Calculated properties

When substitutional Al on the Be site in beryllium bromide BeBr<sub>2</sub> (P3<sub>1</sub>21) (1/9 substitution) is calculated with DFT-PBE, the total magnetic moment per cell is 0.998 μB and the highest spin magnetic moment among all atomic sites is 0.222 μB.
We ran MACE-MPA-0 (machine-learned potential) on the sodium lanthanum titanium oxide NaLaTi<sub>2</sub>O<sub>6</sub> (Amm2) and found that its volume is 12.0 Å³ per atom.
We ran BLYP on the (100) monoclinic CoGe surface (5.8 Å slab) (remark: doubtful: it includes the strain energy of another functional's geometry) and found that its surface energy σ is 1.07 J m-2.
When a sheet of Ta2ZnS4 (P-3m1) (1 layer) is calculated with PBE+D3(BJ), the electron affinity χ is 5.22 eV.
When ordered Zr<sub>0.5</sub>Ti<sub>0.5</sub>O<sub>2</sub> (P2<sub>1</sub>) is calculated with DFT-PBE, the cell length a is 5.021 angstrom, the b lattice parameter is 5.083 angstrom, the cell length c is 5.207 angstrom, the ρ is 5.145 g/cm^3, the average distance from each atom to its closest neighbor is 1.993 angstrom and the conventional-cell β is 99.45 °. Experiment gives Zr0.5Ti0.5O2 (orthorhombic, Pbcn) a density of 5.15 g/cm³ (theoretical density from unit cell).
When a (11-20) slab of Ti-Ga compound Ti<sub>2</sub>Ga (P6<sub>3</sub>/mmc) (9.0 Å slab) is calculated with DFT-PBE, the density of states N(E) averaged over approximately E<sub>F</sub> ± 0.2 eV is 1.365 states/eV per atom.
We ran DFT-PBEsol on ordered PdSbTe<sub>0.25</sub>Se<sub>0.75</sub> (R3) and found that its volume is 21.6 Å³ per atom.
We ran DFT-PBE on the tungsten molybdenum silicide W<sub>2</sub>MoSi<sub>6</sub> (C2/m) and found that its cell length a is 12.04 angstrom, its b lattice parameter is 4.561 angstrom, its cell length c is 4.545 angstrom, its ρ is 8.559 g/cm^3, its average distance from each atom to its closest neighbor is 2.605 angstrom and its conventional-cell β is 100.7 °.
When HfTiN2 (P4/mmm) is calculated with DFT (LDA), the density of states N(E) averaged over approximately E<sub>F</sub> ± 0.2 eV is 0.402 states/eV per atom and the avg. Fermi velocity v<sub>F</sub> is 7.484 10⁵ m/s.
We ran DFT-PBE on MnP-type PdGe and found that its volume is 16.6 Å³ per atom. In the lab, it shows a volume of 15.75 Å³/atom (diffraction).
We ran DFT-r2SCAN on the (110) surface of chalcopyrite MgSiAs2 (I-42d) (10.5 Å film) and found that its ionization energy is 5.40 eV.
We ran rev-vdW-DF2 on a neutral I vacancy in CdCl2-type NiI2 (R-3m) (24-atom cell) and found that its total magnetic moment per cell is 1.038 μB and its highest spin magnetic moment among all atomic sites is 1.161 μB.
We ran PET-OMat-S (machine-learned potential) on the (11-20) ordered Hg<sub>0.5</sub>Zn<sub>0.5</sub>S surface (R3m) (8.1 Å slab) and found that its surface energy σ is 0.21 J m-2.
We ran DFT-PBE on the (010) alpha-HGaO<sub>2</sub> surface (7.4 Å slab) and found that its ionization energy is 6.71 eV.
When an ultrathin sheet of zirconium tin sulfide ZrSnS<sub>4</sub> (P2/m) (2-layer slab) is calculated with DFT (LDA), the electron affinity χ is 6.61 eV.
When Ga2Al4SbPAs4 (C222) is calculated with MACE-MPA-0 (machine-learned potential), the enthalpy of formation is -0.40 eV/atom.
We ran DFT-PBEsol on the (11-20) ordered Cd<sub>0.5</sub>Hg<sub>0.5</sub>S<sub>0.5</sub>Te<sub>0.5</sub> surface (P3m1) (6.6 Å slab) and found that its average distance from each atom to its closest neighbor is 2.552 angstrom, its film thickness measured between the outermost atomic centers is 4.991 angstrom and its shortest nearest-neighbor distance is 2.455 angstrom.
We ran optB88-vdW on the neutral W self-interstitial in ordered WS<sub>1.5</sub>Te<sub>0.5</sub> (P3m1) (24-atom supercell, referenced to the pure elements) (remark: doubtful: it includes the strain energy of another functional's geometry) and found that its formation energy E<sub>f</sub> is 5.01 eV.
When a (10-10) slab of gallium nitride GaN (11.2 Å slab) is calculated with DFT (LDA) (remark: doubtful: it includes the strain energy of another functional's geometry), the surface energy σ is 1.97 J m-2.
We ran PBE0 on the (11-20) In<sub>2</sub>CS surface (R3m) (7.7 Å slab) and found that its electron affinity χ is 3.84 eV.
We ran DFT-PBEsol on the (110) half-Heusler TaFeSb surface (F-43m) (8.3 Å slab) and found that its surface energy σ is 2.31 J m-2.
We ran DFT-PBE on the (110) Zr<sub>2</sub>CO surface (P4/mmm) (4.6 Å slab) and found that its density of states N(E) averaged over approximately E<sub>F</sub> ± 0.2 eV is 0.486 states/eV per atom.
We ran PET-OMat-S (machine-learned potential) on substitutional C on the B site in hexagonal HfB<sub>2</sub> (1/16 substitution) and found that its substitution energy is 1.83 eV.
We ran DFT (LDA) on SnOS (P213) and found that its enthalpy of formation is -0.94 eV/atom.
We ran MACE-MPA-0 (machine-learned potential) on antiperovskite Sr<sub>3</sub>PbO and found that its Hill shear modulus is 33.66 GPa, its Young's modulus (Voigt–Reuss–Hill average) is 80.70 GPa, its C<sub>11</sub> is 81.30 GPa, its C<sub>12</sub> is 26.30 GPa, its C<sub>44</sub> is 38.53 GPa and its Poisson's ratio from the Hill-averaged bulk and shear moduli is 0.199.
When a neutral Pd monovacancy in palladium selenide PdSe (P-3m1) (Se-rich environment, 36 atoms per supercell) is calculated with DFT-r2SCAN, the formation energy E<sub>f</sub> is -0.24 eV.
We ran DFT (LDA) on a (110) slab of Ag-Cu-Al compound AgCu<sub>2</sub>Al<sub>3</sub> (P2/m) (4.8 Å slab) (remark: doubtful) and found that its E<sub>vac</sub> − E<sub>F</sub> is 4.68 eV.
We ran DFT-PBEsol on the titanium chromium molybdenum nitride Ti<sub>3</sub>CrMo<sub>2</sub>N<sub>6</sub> (P-6) and found that its enthalpy of formation is -1.09 eV/atom.
We ran HSE06@PBE on the (010) gamma-Y<sub>2</sub>Si<sub>2</sub>O<sub>7</sub> surface (P2<sub>1</sub>/c) (10.8 Å slab) and found that its electron affinity χ is 1.86 eV.
When ordered BaPd<sub>2</sub>PSb<sub>0.5</sub>As<sub>0.5</sub> (I4mm) is calculated with DFT-PBE, the energy relative to the composition-weighted average of BaPd<sub>2</sub>PAs and BaPd<sub>2</sub>PSb in their P4mm forms is 7.928 meV atom⁻¹.
We ran DFT-PBEsol on a (100) slab of Tl-In-Bi compound TlInBi<sub>2</sub> (Pmma) (9.7 Å slab) and found that its surface energy σ is 0.37 J m-2.
We ran DFT-HSE06 on a neutral N monovacancy (next to 3 Si) in ordered Ge<sub>1.5</sub>Si<sub>1.5</sub>N<sub>4</sub> (R3) (simulation box of 28 atoms) and found that its calculated widest DOS gap near the Fermi level E<sub>F</sub> is 2.182 eV, its calculated electronic gap between occupied and empty levels is 0.000 eV, its total magnetic moment per cell is 1 μB and its highest spin magnetic moment among all atomic sites is 0.099 μB.